Computed values

NiAs-type SnCu [P63/mmc], under 6 GPa pressure / DFT-PBEsol / average DOS within approximately ±0.2 eV of the Fermi level: 0.310 states/eV per atom / average Fermi velocity: 11.70 10⁵ m/s / direction-averaged Drude plasma frequency: 8.379 eV / basal-plane Drude plasma energy ħω_p: 8.737 eV / bare c-axis plasma frequency ω_p,c: 7.614 eV / (ρλ)_avg over directions: 8.825 10⁻¹⁶ Ω m²
ordered SnSe0.25Te0.75 [P4/mmm], -1.5% (001) biaxial strain / PET-OMat-S (machine-learned potential) (remark: without LO-TO splitting) / highest Γ-point phonon frequency: 111 cm⁻¹
Ti3Co3SnSi2 [P-62m] / DFT-PBEsol / E_f: -0.67 eV atom⁻¹
wurtzite CdTe [P63mc], +1.6% biaxial strain in the (0001) plane / WC / total energy per atom referenced to zero strain: 3.977 meV per atom / mean in-plane stress σ_∥ (positive = tensile): 1.091 GPa
B3 In1 O6 [C2], lattice fixed to that of BiB3O6 / hybrid DFT (HSE06) / theoretical min. direct gap: 3.708 eV
Cu1 Mg1 [Pm-3m], shear strain of +1.5% between the [001] and [110] directions / r2SCAN+D3(BJ) / average DOS within approximately ±0.2 eV of the Fermi level: 0.273 states/eV per atom / average Fermi velocity: 12.09 10⁵ m/s / total energy per atom referenced to zero strain: 0.710 meV per atom / σ_shear: 0.981 GPa
Li3Cu3PAs [P3m1], +2% uniaxial strain along [1-100] / DFT-PBEsol / mean strain normal to the load axis: -0.653 %
beta-CuCl, -1.6% [1-100] uniaxial strain / DFT-PBE / electron band mass: 0.22 m₀; vs observed: unstrained CuCl (F-43m): electron mass = 0.5 m_e (quoted handbook value)
N2 Nb1 Ti1 [P4/mmm] / DFT-PBEsol / volume per atom: 9.9 Å³ per atom
Co3 Cu3 Ni1 Zn1 [P-6m2], under 4 GPa pressure / DFT-PBEsol / volume per atom: 10.9 Å³ per atom
Ag4AsI [I4/mmm] / DFT-PBE / E_f: 0.24 eV atom⁻¹
As1 Co1 Cu1 O4 [Cmcm] / PBE+U / E_f: -1.33 eV atom⁻¹